DFT results

Formula & Space group & System & experimental value & Theory & Result \\
\hline
Ti$_{3}$ZnN$_{2}$ & P6$_{3}$/mmc & - & - & r2SCAN meta-GGA & formation energy -1.4 eV per atom \\
C$_{6}$H$_{4}$ClNO$_{2}$ & P1 & at 6 GPa & - & rVV10 & lowest optical phonon at the zone centre (negative if imaginary) 97.44 cm⁻¹ \\
Ga4B3N6P & R3m & - & - & PET-OMat-S (machine-learned potential) & volume 10 Å³ per atom \\
CBrN & Pmmn & - & - & SevenNet-l3i5+D3(BJ) (machine-learned potential) & volume 21 Å³ per atom \\
Ta2AlC MAX phase & P63/mmc & - & - & HSE12s+SOC & density of states within about 0.2 eV of the Fermi level 0.313 states/eV per atom \\
NbCu3Al & Cmcm & - & - & MACE-MPA-0 (machine-learned potential) & lowest optical phonon at the zone centre (negative if imaginary) 62.04 cm⁻¹ \\
BaAg$_{2}$O$_{2}$ & I4$_{1}$/amd & - & - & GGA-PBEsol & formation energy -1.2 eV per atom \\
N & R$\bar{3}$c & at 2 GPa & N2 (Pa-3): optical gap = 8.5 eV (film, 6 K, VUV absorption) & GW (G0W0 from HSE06) & computed smallest direct gap 13.06 eV \\
Ge$_{3}$Si$_{2}$C & Cm & - & - & GGA-PBEsol & volume 18 Å³ per atom \\
PbTe & P6$_{3}$/mmc & initial structure: NiAs type & PbTe (Fm-3m): volume = 33.61 Å³/atom (298 K, diffraction) & PET-MAD-S 1.6 (machine-learned potential) & volume 35 Å³ per atom \\
Zr6NiSe2 & P-62m & - & - & SevenNet-l3i5 (machine-learned potential) & formation energy -0.7 eV per atom \\
KIrS2 & P63/mmc & - & - & GGA-PBEsol & elastic Debye temperature 314.2 K \\